{"formula": "Al2AsSb", "sg": "P3m1, #156", "xc": "r2SCAN+D4", "E_form [eV atom⁻¹]": -0.37}
{"formula": "GeSiCSn", "sg": "R3m, #160", "xc": "rev-vdW-DF2", "N(E) within ~0.2 eV of EF [states/eV per atom]": 0.207}
{"formula": "SnGe4SiN8", "sg": "C2/m, #12", "case": "(010)-plane biaxial strain: +2.4%", "xc": "PET-OMAD-S (machine-learned potential)", "strain energy per atom [meV atom⁻¹]": 18.75, "mean in-plane stress (negative in compression) [GPa]": 11.47}
{"formula": "CaFe2As2O8", "sg": "P1, #1", "xc": "r²SCAN", "magnetic moment [Bohr magnetons per atom]": 0.62}
{"formula": "AgLiCl2", "sg": "R-3m, #166", "xc": "PET-MAD-S 1.6 (machine-learned potential)", "lowest Γ-point phonon frequency excluding acoustic modes (imaginary reported as negative) [cm⁻¹]": 83.90}
{"formula": "LaTiFe4Si4", "sg": "C2/m, #12", "xc": "BLYP", "N(E) within ~0.2 eV of EF [states/eV per atom]": 0.909}
{"formula": "SnSi2Ge3", "sg": "P3m1, #156", "case": "(0001)-plane biaxial strain: -0.5%", "xc": "r²SCAN", "cell length a [angstrom]": 4.032, "unit-cell parameter c [angstrom]": 9.992, "ρ [g/cm^3]": 4.636, "average nearest-neighbor distance [angstrom]": 2.429, "shortest bond length from Si to its first coordination sphere [angstrom]": 2.381, "d_max from Si to its first coordination shell [angstrom]": 2.450}
{"formula": "RuRh", "sg": "C2, #5", "case": "under 12 GPa", "xc": "r²SCAN", "N(E) within ~0.2 eV of EF [states/eV per atom]": 0.871}
{"formula": "ZnSO4", "sg": "F-43m, #216", "case": "under 1.5 GPa", "observed": "ZnSO4 (Pnma) at ambient pressure: volume 11.48 Å³/atom (diffraction)", "xc": "GGA-PBEsol", "mean atomic volume [A^3/atom]": 19.4}
{"formula": "TaMoSeTe3", "case": "sheet, +0.5% uniaxial strain in its plane, at right angles to a shortest lattice vector", "xc": "r²SCAN", "in-plane transverse strain [%]": -0.041}
{"formula": "ScAl3N4", "sg": "Cm, #8", "case": "(100)-plane biaxial strain: +1%", "xc": "GGA-PBE", "mean atomic volume [A^3/atom]": 11.7}
{"formula": "Ca4SbBiO", "sg": "I4mm, #107", "xc": "MACE-MPA-0 (machine-learned potential)", "B0 [GPa]": 44}
{"formula": "Hf2SSe3", "sg": "P-3m1, #164", "case": "P-3m1 ordering, 25% unlike pairs", "xc": "PET-OMat-S+D3(BJ) (machine-learned potential)", "mean atomic volume [A^3/atom]": 23.6}
{"formula": "Al3PAsSb", "sg": "P3m1, #156", "xc": "PET-MAD-S 1.6 (machine-learned potential)", "elastic stiffness constant C44 [GPa]": 32.96, "Poisson's ratio (Hill)": 0.265, "Vickers hardness (empirical model) [GPa]": 5.415, "polycrystalline longitudinal elastic wave velocity vl [km/s]": 5.629, "speed of sound (shear waves, polycrystal) [km/s]": 3.185, "ΘD (elastic) [K]": 364.8}
{"formula": "Mg3PSb", "sg": "P3m1, #156", "xc": "GGA-PBEsol", "remark": "doubtful", "mean high-frequency relative permittivity": 12.17, "n_avg (long-wavelength limit, mean over directions)": 3.489}
{"formula": "B2 RuAl", "sg": "Pm-3m", "xc": "LDA", "N(E) within ~0.2 eV of EF [states/eV per atom]": 0.757, "mean Fermi velocity ⟨vF⟩ [10⁵ m/s]": 5.804}